Calculated properties

formula & symmetry & system & experimental value & theory & remark & result \\
\hline
LiPVO4F & P-1 & - & - & r2SCAN-L & - & maximum spin magnetic moment on a single atom 1.853 μB \\
Sr2OsH6 & Fm-3m & (110) surface, 5.3 Å film & - & AM05 & - & ionisation energy 3.32 eV \\
Ba2As & I4/mmm & (100) slab, 9.8 Å film & - & HSE06 & - & near-Fermi-level density of states (DOS, window half-width ≈ 0.2 eV) 0.563 states/eV per atom \\
MgScNO & P4/mmm & - & - & r2SCAN & - & K0 188 GPa \\
MgCu3Zn2 & P63/mmc & (10-10) surface, 7.2 Å film & - & PBEsol & - & γ_surf 1.59 J m-2 \\
TaPtCuZn & F-43m & (110) slab, 4.3 Å film & - & HSE06 & - & E_vac − EF 4.54 eV \\
Sn2Ge3SeTe4 & Imm2 & - & - & PET-OMat-S (machine-learned potential) & - & ΔEf -0.18 eV/atom \\
K2NbCl2Br4 & C2/m & (001) slab, 11.8 Å film & - & PBEsol & - & γ_surf 0.07 J m-2 \\
V3PO7 & R3m & (11-20) slab, 8.0 Å film & - & r2SCAN+D3(BJ)-ATM & - & electron affinity (EA) 4.13 eV \\
Rb2In2PoTe & P-1 & - & - & BEEF-vdW & doubtful: it includes the strain energy of another functional's geometry & formation energy referenced to the Cmcm phases of RbInPo and RbInTe 1.413 meV per atom \\
wolframite-type MgMoO4 & - & - & MgMoO4 (C2/m): optical gap 4.97 eV (the energy at which the edge's Urbach tails converge, from 100 to 500 K, by optical absorption, on a single crystal) & mTASK & - & theoretical widest gap in the density of states around EF 3.612 eV; theoretical HOMO-LUMO gap 3.612 eV \\
V9Ir & C2/m & (110) slab, 7.9 Å film & - & HSEsol+SOC & doubtful: it includes the strain energy of another functional's geometry & γ_surf 3.25 J m-2 \\
UNi2Sn & Fm-3m & - & - & LDA & - & near-Fermi-level density of states (DOS, window half-width ≈ 0.4 eV) 1.689 states/eV per atom \\
Zr5Sn4 & P63/mcm & Ti substituting for Zr (7-fold site), 1 in 20 & - & HSE06 & - & near-Fermi-level density of states (DOS, window half-width ≈ 0.4 eV) 0.447 states/eV per atom \\
TaRuCoPt & Pmmm & rhodium-for-cobalt substitution, 1 in 8 & - & LDA & - & near-Fermi-level density of states (DOS, window half-width ≈ 0.4 eV) 0.777 states/eV per atom \\
ZrTiPd & P4/mmm & neutral titanium-site vacancy, 54-atom cell & - & r2SCAN & - & mean outward displacement of first-shell atoms from the defect site -0.030 angstrom; maximum host-atom displacement Δr_max 0.069 angstrom \\